Calculated properties

Y2SiO4Te (space group Pbcm, no. 57) by r2SCAN meta-GGA => volume 14.8 Å^3/atom
RhAl3S6 (space group Fdd2, no. 43) by r2SCAN+D4 => volume 17.6 Å^3/atom
Nb2S3 (space group P6_3/mmc, no. 194) by r2SCAN meta-GGA => volume 18.5 Å^3/atom
Al2Nb3C2 (space group I4/mmm, no. 139) by r2SCAN meta-GGA => volume 13.8 Å^3/atom
Sc13Zr3N16 (space group I4/mmm), no spin by r2SCAN meta-GGA => volume 11.5 Å^3/atom
Ir2MnW (space group P4/mmm, no. 123) by r2SCAN meta-GGA => volume 14.4 Å^3/atom
ReHfCsN4 (space group R-3m, no. 166) by r2SCAN+rVV10 => volume 21.9 Å^3/atom
Co3Th2 (space group Cmce, no. 64) by r2SCAN meta-GGA => volume 18.7 Å^3/atom
MnAg2TeO6 (space group R3, no. 146) by r2SCAN+U+rVV10 => volume 12.6 Å^3/atom
Pt9Co2 (space group P-3m1, no. 164) by r2SCAN meta-GGA => volume 14.7 Å^3/atom
Hg2V6Ta3B16 (space group R-3m, no. 166) by r2SCAN meta-GGA => volume 9.4 Å^3/atom
VK2SbS5 (space group P2_1/m, no. 11) by r2SCAN+rVV10 => volume 27.6 Å^3/atom
SnSc4K2S8 (space group C2/m, no. 12) by r2SCAN+rVV10 => volume 22.8 Å^3/atom
Y4Gd3CaN8 (space group I4/mmm, no. 139) by r2SCAN meta-GGA => volume 15.0 Å^3/atom
Ti4SiB7 (space group P-3m1, no. 164) by r2SCAN meta-GGA => volume 9.4 Å^3/atom
Ga3Mg2S6 (space group P1, no. 1) by HSE06 hybrid DFT => volume 23.5 Å^3/atom
NbCrInO7 (space group P3, no. 143) by r2SCAN+rVV10 => volume 13.4 Å^3/atom
N2H8CsAgZn4F12 (space group Pm, no. 6) by r2SCAN meta-GGA => volume 9.8 Å^3/atom
CuPS3 (space group P42/mnm) by r2SCAN+rVV10 => volume 20.4 Å^3/atom
In3CdGeN5 (space group C222_1, no. 20) by r2SCAN meta-GGA => volume 14.6 Å^3/atom
W3TiKSi8N16 (space group P-6m2, no. 187) by r2SCAN+rVV10 => volume 12.0 Å^3/atom
LiVO3 (space group P21/c) by r2SCAN+U => volume 11.7 Å^3/atom
Rb4MgO3 (space group P21/c) by r2SCAN+rVV10 => volume 21.8 Å^3/atom
CoSb3 (space group Pnnm) by r2SCAN meta-GGA => volume 23.0 Å^3/atom; vs experiment: CoSb3 (Im-3): volume 23.69 Å³/atom (diffraction)